Within SevenNet-0 (machine-learned potential), Fe₃Co₈NiPd in Cm, No. 8 is found to have an enthalpy of formation of 0.01 eV atom⁻¹. Within PBEsol, CsAuO in I4/mmm, No. 139 is found to have a compression modulus of 26 GPa. Bi substituting for Mg in MgTa2O6 in P42/mnm (1 in 4) was studied in HSE06, where its calculated widest band gap in the vicinity of the Fermi level equals 3.056 eV and its calculated E_LUMO − E_HOMO equals 0.000 eV. In experiments on undoped MgTa2O6 (P42/mnm), the band gap is 4.28 eV (absorption edge in optical transmission). the (100) RbCuO₂ surface in C2/c, No. 15 (12.7 Å film) was studied in HSE06, where its calculated smallest direct gap equals 2.614 eV.